Calculated properties

AlAgPt2Nb12 (space group P2/m, no. 10)
functional: PBE
cell volume per atom: 18 Å³/atom

Nb3Sn (triniobium tin) (space group Pm-3m, no. 221)
functional: PBE
cell volume per atom: 19 Å³/atom
lab value: Nb3Sn (Pm-3n): volume 18.49 Å³/atom (diffraction)

ordered Mg0.75Zn0.25O (space group C2/m, no. 12), (001)-plane biaxial strain: -3.6%
functional: vdW-DF-C09
cell volume per atom: 9 Å³/atom

InAg2 (space group P6_3/mmc, no. 194)
functional: PBEsol
cell volume per atom: 18 Å³/atom